DFT results

* TlLaHf2S6 (Pmc21): r²SCAN+rVV10 crystallographic density D$_{x}$ 6.39 g/cm3, cohesion energy 5.62 eV atom⁻¹
* CrF$_{2}$ (Pbam, #55): r²SCANh site magnetic moment (max.) 2.90 μB, magnetic polarization J 0.00 T, magnetic energy difference ΔE = E$_{other}$ − E$_{FM}$ (lowest-energy other order) -137 meV per magnetic atom; vs measured: CrF2 (P21/c): ordered moment = 3.96 μB (for Cr, 4.2 K)
* Fe$_{8}$GeSi$_{3}$O$_{16}$ (P$\bar{4}$m2, #115): r²SCAN+U net magnetization 0.00 μ_B/atom
* Tl$_{2}$V$_{2}$Cl$_{5}$F (P4/mmm, #123): r²SCAN+U net magnetization 0.00 μ_B/atom
* NaV2O4 (Pmm2): r²SCAN+U theoretical band gap 0.08 eV
* LiCuB2Se4 (I-4): r²SCANh net magnetization 0.00 μ_B/atom
* CsFeHgAs (P4/nmm, #129): r2SCAN net magnetization 0.00 μ_B/atom
* Hg$_{2}$GeSe$_{4}$ (I$\bar{4}$2m, #121): PBE ΔE$_{f}$ -0.17 eV atom⁻¹
* Na$_{5}$CuO$_{2}$S (P4/mmm, #123): r²SCAN+rVV10 ΔE$_{f}$ -1.27 eV atom⁻¹
* FeAl$_{2}$O$_{4}$ (Fd$\bar{3}$m, #227): PBE theoretical band gap 0.00 eV
* gamma-Ag$_{2}$WO$_{4}$: r2SCAN V/N 14.6 Å3/atom
* Ag$_{2}$Fe$_{3}$O$_{2}$F$_{7}$ (Ima2, #46): r²SCAN+U V/N 12.8 Å3/atom
* Cd$_{3}$As$_{2}$ (Cmcm, #63): r²SCAN+rVV10 net magnetization 0.00 μ_B/atom
* VO$_{2}$ (P4/nmm, #129): r²SCAN+U V/N 10.6 Å3/atom; vs measured: VO2 (P21/c): volume = 9.79 Å³/atom (diffraction)
* orthorhombic BiCrO$_{3}$: r2SCAN net magnetization 0.00 μ_B/atom; vs measured: BiCrO3 (C2/c): saturation moment per atom = 0.01 μB (in a saturating field, approximate weak net moment of antiferromagnet, below 120 K)
* LiRhPtAs (P4/nmm, #129): r2SCAN crystallographic density D$_{x}$ 11.61 g/cm3, decomposition energy (negative if stable) 174 meV per atom, cohesion energy 4.32 eV atom⁻¹, DOS at E$_{F}$ 0.51 per eV per atom